Simulation summary

Formula  Space group  System  Theory  Remark  Result  measured
LiPtBi  F-43m  wavelength: 450, thickness: 10  r2SCAN, for the best-conducting or the mean polarisation  -  lowest plasmon resonance energy (max-conductivity or avg. polarization) 14.38 eV  -
iron(II) fluoride  Pbca  -  r2SCAN+U  -  maximum on-site magnetic moment 3.49 Bohr magnetons; net magnetization 0.00 T; min(E_non-FM) − E_FM -11 meV per magnetic atom  FeF2 (amorphous): saturation moment per atom = 1.3 μB (film, approximate; saturated at high field, below 21 K, magnetization); FeF2 (rutile, P42/mnm): ordered moment = 4.05 μB (powder, for Fe, neutron diffraction)
AgHg₂AsI₂  I-42d  -  r2SCAN+rVV10  -  formation energy -0.19 eV/atom  -
AgYTe₂  P3m1  -  r2SCAN+rVV10  -  volume per atom 31.3 A^3/atom  -
hafnium pyroarsenate  R-3  -  HSE06  -  calculated E_g 6.20 eV  -
Li₂Be₃Si  P-3  -  r²SCAN  -  formation energy -0.08 eV/atom  -
LiBa2OsO6  Fm-3m  -  r²SCAN  -  volume per atom 13.3 A^3/atom  volume = 13.31 Å³/atom (diffraction)
SrAgSb  P6₃/mmc  -  r2SCAN+rVV10  -  formation energy -0.87 eV/atom  -
Ba₂B₆O₉(OH)₄  P2₁  -  HSE06  -  calculated E_g 7.23 eV  -
TaReP₂  P-6m2  -  r²SCAN  -  formation energy -0.56 eV/atom  -
KCa₄As₃  P4/mmm  -  r2SCAN, of the electrons alone, at long wavelengths  -  birefringence δ 0.104; optical index n 2.413  -
Nb₄Mo₃Pd  Im-3m  -  r2SCAN+rVV10  -  total magnetic moment per atom 0.00 μ_B/atom  -
PdPtP₄  P2₁/c  -  r2SCAN+rVV10  without LO-TO splitting  highest-frequency Γ mode without LO–TO splitting 516 cm-1  -
Ba₂LaVO₆  Cmc2₁  -  r2SCAN, for one domain at 0 K  -  magnitude of d_33 along [001] 3.8 pC/N  -
arsenous acid  R3  -  r2SCAN+rVV10  -  total magnetic moment per atom 0.00 μ_B/atom  -
Pb₄OSe₃  P2₁/m  -  r2SCAN+rVV10  -  DOS effective mass of electrons m_de 0.86 mₑ; minimum directional electron effective mass 0.20 mₑ; effective electron mass m_n* in the direction of largest mass 8.28 mₑ; energy separation to the next conduction band at the CBM 0.09 eV; hole density-of-states effective mass 0.51 mₑ; m_h* along the lightest direction 0.12 mₑ  -